Computed values

Compound	Space group	Functional	Result	observed
Al20LaTi2	Fd-3m	rVV10	lattice constant a 14.747 Å	a = 14.771 Å (298 K, diffraction)
wurtz-stannite AgCd2GaS4	-	HSEsol	lattice constant a 8.092 Å; lattice constant b 6.867 Å; lattice parameter c 6.564 Å	a = 8.139, b = 6.939, c = 6.601 Å (293 K, diffraction, on the paper's own axes)
α-IrNa2O3	-	r²SCAN+D3	formation energy -1.4 eV atom⁻¹	-
CrB-type NiZr	-	LAK	lattice constant a 3.298 Å; lattice constant b 10.214 Å; lattice parameter c 4.121 Å	a = 3.268, b = 9.937, c = 4.101 Å (diffraction, on the paper's own axes)